Crystal	Space group	System	Theory	Remark	Result	measured
Ta-Co-Ag-Cu compound Ta₂CoAgCu₄	Pmm2	1/1 SL	SevenNet-0 (machine-learned potential)	-	ΔEf 0.13 eV/atom	-
BaPdRuSiGe	C222	2 + 2 superlattice	GGA-PBEsol	-	calculated band-gap energy 0.00 eV	-
Ba-Sr-Mg-Ag compound BaSrMg₆Ag₄	Pmmm	1/1 SL	GGA-PBEsol	-	near-Fermi-level density of states (DOS, window half-width ≈ 0.4 eV) 0.542 states/eV per atom	-
Hf2ZrTiN2	Pm	1 + 1 superlattice	r2SCAN+SOC	doubtful: it includes the strain energy of another functional's geometry	ΔEf -1.34 eV/atom	-
Sr-Mg-Bi compound SrMgBi	I4/mmm	-	PET-OMat-S (machine-learned potential)	-	C44 14.29 GPa; ω_max(Γ) of the simulation cell 192.8 cm^-1; Voigt-Reuss-Hill Poisson ratio ν_VRH 0.266; vL (polycrystal) 3.193 km s⁻¹; aggregate shear-wave velocity VS 1.803 km s⁻¹; Debye temperature ΘD from the average sound velocity 188.5 K	-
PdCu3	I4/mmm	-	HSE	-	volume 12.8 Å3/atom	PdCu3 (P4/mmm): volume 12.50 Å³/atom (diffraction)
VTe2	P-3m1	-	SCAN+rVV10	-	volume 25.5 Å3/atom	VTe2 (C2/m): volume 24.47 Å³/atom (diffraction)
platinum boride (Pt₂B)	Pnnm	-	mBEEF	-	near-Fermi-level density of states (DOS, window half-width ≈ 0.4 eV) 0.343 states/eV per atom	-
cesium gold telluride (CsAuTe)	Cmcm	-	mTASK	-	reciprocal of the direction-averaged inverse hole effective mass 0.907 m₀	-
tin selenide (SnSe₂)	I4̄2d	-	HSE	-	mass density 4.569 g/cm^3; nearest-neighbor distance averaged over all atoms 2.539 angstrom; cell parameter a 6.239 angstrom; c-axis length 10.33 angstrom; mean bond length at the Se site for 2-fold coordination 2.539 angstrom	SnSe2 (trigonal, P-3m1): density 6.01 g/cm³
HfTaW2Si2	Fmm2	-	MVS	-	near-Fermi-level density of states (DOS, window half-width ≈ 0.4 eV) 0.581 states/eV per atom	-
Pd-Al-Cu compound Pd₂AlCu	P4/mmm	1/1 SL	r²SCAN	-	mass density 9.273 g/cm^3; nearest-neighbor distance averaged over all atoms 2.628 angstrom; cell parameter a 3.972 angstrom; c-axis length 3.443 angstrom; mean bond length at the Cu site for 8-fold coordination 2.628 angstrom; mean bond length at the Al site for 8-fold coordination 2.628 angstrom	-